DFT results

NaCaSnON (space group R3m) / r2SCAN+rVV10 / modulus of rigidity: 35 GPa / modulus of elasticity in tension: 88 GPa
In15GeTe8S16 (space group Cm) / HSEsol / ΔHf: -0.5 eV atom⁻¹
Heusler SnPd2Sc (space group Fm-3m), (111) surface plane / r2SCAN / γ_surf: 1.4 J m⁻²
Zn10CuTlS12 (space group Cm) / r2SCANh / computed band gap including spin-orbit coupling: 1.31 eV / crystallographic density Dx: 4.52 g cm⁻³ / signed distance to the hull of all other phases (positive above): 21 meV/atom
Pt3Sc (space group P6_3/mmc) / r2SCAN / crystallographic density Dx: 16.55 g cm⁻³ / signed distance to the hull of all other phases (positive above): 35 meV/atom / cohesive energy Ec: 6.35 eV atom⁻¹ / electronic density of states at the Fermi level N(EF): 0.73 per eV per atom
ReW4 (space group I4/m) / r2SCAN / incompressibility: 333 GPa
Hf2InGeTe2 (space group P6_3/mmc) / r2SCAN+rVV10 / ΔHf: -0.7 eV atom⁻¹
wurtzite CoO (space group P63mc) / r2SCAN+U / maximum on-site magnetic moment: 2.46 Bohr magnetons / magnetization: 0.00 T / energy gain of the FM state over the most stable alternative spin configuration: -56 meV per magnetic atom [expt.: CoO (NaCl type, Fm-3m): ordered moment 3.8 μB (for Co, extrapolated to 0 K)]
NiMoO9P2 (space group Pnma) / r2SCAN+U (remark: the magnetic order is undecided) / maximum on-site magnetic moment: 1.70 Bohr magnetons / magnetization: 0.14 T / energy gain of the FM state over the most stable alternative spin configuration: 1 meV per magnetic atom
Mo15N16 (space group Cm), (24-1) surface / the study of adsorption in HSE06 (starting from r2SCAN's structures) (remark: on one of two sides that nearly tie) / E_ads(H) from HSE06: -0.94 eV
Ir5MnY2B2 (space group P4/mbm), (201) surface plane / r2SCAN / vacuum work function: 3.8 eV
SnNi2Y2 (space group Immm), (112) surface plane, spin polarisation off / r2SCAN / vacuum work function: 3.6 eV
Al(PO3NH3)(SO4) (space group P3), (3-2-11) surface / r2SCAN+rVV10 / γ_surf: 0.9 J m⁻²
calcium silicofluoride (CaSiF6) (space group P-1) / r2SCAN / computed smallest direct gap: 8.50 eV
ordered In0.2Ga0.8N (space group P3m1) / G0W0@r2SCAN (with r2SCAN's spin-orbit coupling added) / computed direct bandgap Eg,dir (G0W0 with SOC): 1.47 eV / lowest direct bandgap relative to the fundamental bandgap (one-shot GW with spin-orbit interaction): 0.00 eV
Au2MoW2Si5 (space group Pmmn), (001) surface plane, alternative termination / r2SCAN / γ_surf: 1.2 J m⁻²
FeAl3Si2 (space group Pbcn), (010) surface, no spin / r2SCAN / vacuum work function: 4.3 eV
ordered ZrVGe0.75Si0.25 (space group Cmcm) / r2SCAN / volume: 17 Å³ per atom
Cu2SiSe3 (space group P1), interstitial H atom (H_i) / the study of a defect (r2SCAN, against HSE06's band edges) / ΔHf of the defect at EF = E_VBM + Eg/2 in its most favorable growth limit: 1.43 eV
ZnAgLiGeO4 (space group Pc) / HSE06 / magnetization M: 0.0 Bohr magnetons per atom
WO2 (space group P21/c) / r2SCAN+U / incompressibility: 150 GPa
ordered SiTe1.25Se0.75 (space group P2_1/c) / r2SCAN / incompressibility: 8 GPa
Mn3Fe2Si3 (space group P63/mcm), (0001) surface, slab: large / r2SCAN / adsorption energy E_ads of H at the r2SCAN level: -0.75 eV
PdBi14Br16 (space group P-1) / r2SCAN+rVV10 / modulus of rigidity: 6 GPa / modulus of elasticity in tension: 17 GPa
TaTl3O4 (space group Imm2) / r2SCAN / crystallographic density Dx: 8.30 g cm⁻³ / cohesive energy Ec: 4.97 eV atom⁻¹
Y3Ga5O12 (space group Ia-3d) / r2SCANh / volume: 11 Å³ per atom [expt.: volume 11.55 Å³/atom (diffraction)]
CsCuZrSe2S (space group Cmcm), (011) surface / r2SCAN / γ_surf: 0.4 J m⁻²
SnThTe3 (space group Pnma) / r2SCAN+rVV10 / magnetization M: 0.0 Bohr magnetons per atom
barium tetraborate (BaB4O7) (space group Pmn2_1) / r2SCAN / crystallographic density Dx: 4.56 g cm⁻³ / signed distance to the hull of all other phases (positive above): -13 meV/atom / cohesive energy Ec: 6.70 eV atom⁻¹ [expt.: BaB4O7 (monoclinic, P21/c): density 3.57 g/cm³ (single crystal)]
LiVO2 (space group P63/mmc) / r2SCAN / magnetization M: 0.0 Bohr magnetons per atom
SnMgNaKSe4 (space group C2/c) / HSE06 / computed bandgap energy: 1.9 eV
AlMgBaLiSiN4 (space group I-4) / r2SCAN / ΔHf: -1.2 eV atom⁻¹